Calculated properties

| crystal | space group | method | atomic volume [Å³ per atom] | experiment |
|---|---|---|---|---|
| Y₄AsSe₃ | I4/mmm, no. 139 | r2SCAN | 24.1 | - |
| Hg3TaOF5 | Cm | r2SCAN+rVV10 | 16.1 | - |
| Bi₂HgI₂ | R-3m, no. 166 | vdW-DF3-opt2 | 35.8 | - |
| CsSc(CO3)2 | R-3m | r2SCAN | 14.6 | - |
| PbPdTe | P2₁3, no. 198 | r2SCAN | 25.1 | - |
| In₂GeSiO₆ | P312, no. 149 | HSE06 | 14.0 | - |
| K₂MgFeF₆ | Immm, no. 71 | r2SCAN+U | 13.3 | - |
| Tl₃BiSnSe₄ | P3m1, no. 156 | r2SCAN | 30.5 | - |
| NaHoIn6 | Fm-3m | r2SCAN | 24.7 | - |
| ScTh2SiN5 | Imma | r2SCAN | 13.4 | - |
| Ca₂MgP₂ | P3m1, no. 156 | r2SCAN+rVV10 | 24.0 | - |
| bismuth telluride | Immm, no. 71 | r2SCAN+rVV10 | 35.9 | Bi2Te3 (R-3m): volume 33.95 Å³/atom (diffraction) |
| NaPb₅ | Cmmm, no. 65 | r2SCAN | 30.0 | - |
| 2H-tungsten diselenide | - | r2SCAN | 21.8 | volume 20.26 Å³/atom (diffraction) |
| CaRh₂Si₂ | I4/mmm, no. 139 | r2SCAN+rVV10 | 16.5 | - |
| NaBiSn₂Te₄ | C2/m, no. 12 | r2SCAN | 33.0 | - |
| FeIr | Pm-3m, no. 221 | r2SCAN | 13.4 | - |
| LaInI₄ | Amm2, no. 38 | r2SCAN+rVV10 | 41.0 | - |
| Zr₂MoAu | P4/mmm, no. 123 | r2SCAN | 19.2 | - |
| TlAuS | Pmma, no. 51 | r2SCAN+rVV10 | 25.8 | - |
| CsBiF₄ | Pnma, no. 62 | rev-vdW-DF2 | 17.4 | - |
| SnGe2O5 | P-1 | r2SCAN | 11.7 | - |
| lead bromide | Pnnm, no. 58 | r2SCAN | 37.4 | PbBr2 (Pnma): volume 30.34 Å³/atom (diffraction) |
| uranyl bromide | Cmmm, no. 65 | r2SCAN+rVV10 | 24.9 | - |